tetragonal BeHgGeSe4 [I-4, No. 82] was studied in PET-OMAD-S (machine-learned potential), where its volume equals 23 Å³/atom. AuCu3-type ScGa3 was studied in MACE-MPA-0 (machine-learned potential), where its formation energy equals -0.5 eV/atom. triclinic Na2Ba2UO2S4 [P-1, No. 2] (ε_[001] = +3.6%, uniaxial) was studied in DD-r²SCANH, where its calculated band gap equals 3.3 eV. Within r2SCAN, orthorhombic Nb2Co2GeTi [Pmc21, No. 26] (remark: doubtful: the average over energy may be far from the value at the Fermi level itself, and can even change the other way) is found to have a density of states within about 0.4 eV of the Fermi level of 0.725 states/eV per atom. Within PBEsol, orthorhombic LaRuC2 [Amm2, No. 38] is found to have a volume of 15 Å³/atom. monoclinic ordered In0.5Al0.25Ga0.25S [C2, No. 5] (C2 site ordering, fraction of unlike pairs = 33%) was studied in r2SCAN, where its energy relative to the C2 order with 100% unlike pairs equals -1.185 meV/atom. tetragonal PbMgSe2 [P4/mmm, No. 123] (P-1 site ordering, fraction of unlike pairs = 67%) was studied in r2SCAN, where its formation energy equals -0.9 eV/atom. orthorhombic TaNb2Cr4Mo [Pmmm, No. 47] was studied in HSE06, where its calculated band gap equals 0.0 eV. Within TASK, trigonal sulphur [P3221, No. 154] ((11-20) plane strained biaxially by +3%) is found to have a calculated smallest direct gap of 2.714 eV. C6Cl2N2S4 [P21/c] (+1.2% biaxial strain in the (001) plane) was studied in r²SCAN+D3(BJ), where its electron effective mass equals 1.55 m_e. Within rVV10, orthorhombic RhAu4 [Immm, No. 71] (remark: doubtful: it includes the strain energy of another functional's geometry) is found to have a formation energy of 0.1 eV/atom. C6H14N2Te10 [P-1] (-0.8% uniaxial strain along [100]) was studied in r²SCAN+D3(BJ), where its calculated smallest direct gap equals 1.066 eV. monoclinic C2CuN2Se2 [C2/m, No. 12] was studied in LDA, where its density of states within about 0.2 eV of the Fermi level equals 0.345 states/eV per atom and its largest spin moment on one atom equals 0.000 μB. Within LAK, hexagonal Hf3IrAu2Al3 [P-62m, No. 189] (at a pressure of 12 GPa) is found to have a calculated band gap of 0.0 eV. ZnSnN2 [Pna21] (on the lattice of ZnGeN2) was studied in HSE06@PBE, where its calculated band gap equals 1.9 eV. orthorhombic LaCuZn2Si [Imm2, No. 44] was studied in r2SCAN, where its density equals 6.597 g/cm³, its mean distance to the nearest neighbour equals 2.611 Å, its lattice constant a equals 4.186 Å, its lattice constant b equals 4.220 Å, its lattice constant c equals 10.30 Å and its mean distance from the Cu site to its 4 nearest neighbours equals 2.491 Å. Within r2SCAN, tetragonal Nb3W4Mo [P4/mmm, No. 123] ([110] axis strained by -3%, remaining dimensions unchanged) is found to have a density of states within about 0.2 eV of the Fermi level of 0.449 states/eV per atom, an energy relative to the unstrained cell of 19.82 meV/atom and a uniaxial stress, positive in tension of -12.75 GPa. Within rev-vdW-DF2, Sn4S3SeTe4 [P3m1] (remark: doubtful) is found to have a density of states within about 0.4 eV of the Fermi level of 0.561 states/eV per atom. Within r2SCAN, tetragonal Nb2MoRu4Ag [P4/mmm, No. 123] ((001) plane strained biaxially by -1%) is found to have a strain normal to the (001) plane of 1.953 %. tetragonal AgCdPS4 [I-4, No. 82] was studied in HSE06, where its calculated band gap equals 3.1 eV. Within HSEsol+SOC, orthorhombic ordered Ta0.5Nb0.5B2 [Cmmm, No. 65] (remark: doubtful: it includes the strain energy of another functional's geometry) is found to have an energy relative to the P6/mmm order of -0.323 meV/atom. Within PBEsol, monoclinic Y2NiZnO6 [C2/m, No. 12] is found to have a volume of 11 Å³/atom. Within BEEF-vdW, cubic RhSn [Pm-3m, No. 221] is found to have a volume of 18 Å³/atom. Experimentally, RhSn (P213) has a volume of 16.92 Å³/atom (diffraction). CaPbSn2Te4 [Cmmm] was studied in PBEsol, where its energy relative to the P2/m order equals -8.519 meV/atom. Within PBEsol, orthorhombic SrAu2GeS4 [I222, No. 23] is found to have a formation energy of -0.7 eV/atom. tetragonal SrCu [I4/mmm, No. 139] was studied in r2SCAN, where its volume equals 33 Å³/atom. Within PBEsol, rhombohedral InGaAl5As7 [R3m, No. 160] (with the lattice vectors of InGaAl5P7) is found to have a calculated band gap of 0.6 eV. L12 TiPd3 [Pm-3m, No. 221] ((111) plane strained biaxially by -1.2%) was studied in LDA, where its volume equals 14 Å³/atom. In experiments on unstrained TiPd3 (Pm-3m), the volume is 13.94 Å³/atom (diffraction). wurtzite CdTe [P63mc] was studied in r2SCAN, where its bulk modulus equals 40 GPa. Measurements on CdTe (F-43m) find a bulk modulus of 42.1 GPa. orthorhombic ZrTa2Ti3Ge2Si [Amm2, No. 38] was studied in optB86b-vdW (remark: doubtful: it includes the strain energy of another functional's geometry), where its formation energy equals -0.6 eV/atom. tetragonal ordered Cd0.75Hg0.25S0.75Se0.25 [P4/mmm, No. 123] was studied in TM, where its reflectance at 589 nm equals 30.98 %, its refractive index at 589 nm equals 3.485, its refractive index at 193 nm equals 1.338 and its extinction coefficient at 193 nm equals 1.786. Within HSE06, tetragonal RbLiHgTe2 [I-4m2, No. 119] (with the lattice vectors of CsLiHgTe2) is found to have a calculated band gap of 1.4 eV.